V5Si in Cmmm, No. 65, (0 1 0) face, 6.1 Å thick film by DFT-HSE06 -> density of states within about 0.2 eV of the Fermi level 1.022 states/eV per atom
Zr4HfC4N in I4/mmm, No. 139, (1 1 0) face, 7.0 Å thick film by DFT-PBEsol -> surface energy 1.79 J/m2
CoScCs2Br6 in P-3m1, No. 164, (10-10) face, 13.1 Å thick film by DFT-HSE06 -> ionization potential 4.17 eV
Nb3VN5 in Cm by PET-MAD-S 1.6 (machine-learned potential) -> volume 10.8 Å³/atom
Ir3HfB4 in P6_3/m, No. 176 by DFT-r2SCAN -> density of states within about 0.4 eV of the Fermi level 0.244 states/eV per atom
AgW7 in Cmmm, No. 65, (0 1 0) face, 6.6 Å thick film by DFT-HSE06 (remark: doubtful: it includes the strain energy of another functional's geometry) -> surface energy 3.29 J/m2
Sn3Ge5S3Te5 in Pm, No. 6 by SCAN (remark: doubtful: it includes the strain energy of another functional's geometry) -> formation energy -0.15 eV/atom
BiSb3S8 in Cm, No. 8 by r2SCAN+D3(BJ) -> energy of mixing from BiS2 and SbS2 in the C2/m structure 3.855 meV/atom
ZnGeO3 in Pnma, No. 62, substitutional Cd impurity at the Zn site (CdZn), 1 out of 8 by vdW-DF-cx+U -> calculated widest gap near the Fermi level 2.196 eV, calculated gap between filled and empty levels 2.196 eV
PbCa2I6 in P-31m, No. 162, neutral Ca vacancy (VCa), supercell size: 27 atoms, reference: pure elements by mBEEF (remark: doubtful: it includes the strain energy of another functional's geometry) -> formation energy 7.05 eV
GaPt3La2Si4 in P-4m2, No. 115, neutral Si vacancy (VSi) (site 2 of 3), supercell size: 30 atoms, reference: pure elements by PET-OMat-S (machine-learned potential) -> formation energy 1.70 eV
Al4CO4 in Cmc21, P substituting for Al (site 1 of 3), 6.25% P by DFT-HSE06 -> calculated widest gap near the Fermi level 2.621 eV, calculated gap between filled and empty levels 2.621 eV
Cd2Mg2STe3 in Cm, No. 8, (0 1 0) face, 8.9 Å thick film by DFT-PBEsol -> electron affinity 3.74 eV
CoZrHfSi2 in C2/m, No. 12, (0 1 0) face, 5.8 Å thick film by r2SCAN+rVV10 -> density of states within about 0.2 eV of the Fermi level 0.866 states/eV per atom
In6Ga2N5As3 in P3m1, neutral In vacancy (site 3 of 6), 48-atom cell by DFT-PBEsol -> density of states within about 0.4 eV of the Fermi level 0.244 states/eV per atom
GaZr3O in Cmcm, No. 63, neutral O vacancy (VO), 30-atom simulation cell by DFT-r2SCAN -> density of states within about 0.4 eV of the Fermi level 0.607 states/eV per atom
Ga2ZnBa8 in C2/m, No. 12 by DFT-PBEsol -> bulk modulus 15 GPa
D022 Al3V in I4/mmm, No. 139, substitutional Cr impurity at the vanadium site (Cr_V), 11.1% Cr doping by DFT-PBEsol -> density of states within about 0.4 eV of the Fermi level 0.316 states/eV per atom, spin polarisation near the Fermi level 10.57 %, net spin moment of the cell 0.536 μB, largest spin moment on one atom 0.715 μB
Al6P5Sb in C2, No. 5, (1 0 0) face, 17.7 Å thick film by PBEsol+D3(BJ) (remark: doubtful: it includes the strain energy of another functional's geometry) -> surface energy 1.22 J/m2
chalcopyrite SnZnAs2 by r2SCAN+D3(BJ)-ATM -> calculated widest gap near the Fermi level 0.393 eV, calculated gap between filled and empty levels 0.393 eV [measured: band gap = 0.7 eV (polycrystal, thermal gap from Arrhenius slope of high-temperature conductivity)]
Sn2GaFe3 in P6/mmm, No. 191, neutral Ga-on-Sn antisite (GaSn), 36-atom simulation cell by DFT-r2SCAN -> mean outward shift of the defect site's first shell of neighbours -0.058 Å, largest shift of a host atom 0.094 Å
AlNi2O4 in I4_1/amd, No. 141, substitutional Zn impurity at the Al site (ZnAl), 1 out of 4 by DFT-r2SCAN (remark: doubtful) -> substitution energy 4.19 eV
WFePt2 in P4/mmm, (110) surface, 5.8 Å film by DFT-r2SCAN -> mean distance to the nearest neighbour 2.688 Å, distance between the film's outermost nuclei 3.829 Å, shortest distance between two atoms 2.664 Å
CuSiP2 in I-42d by DFT-HSE06 -> density of states within about 0.4 eV of the Fermi level 0.411 states/eV per atom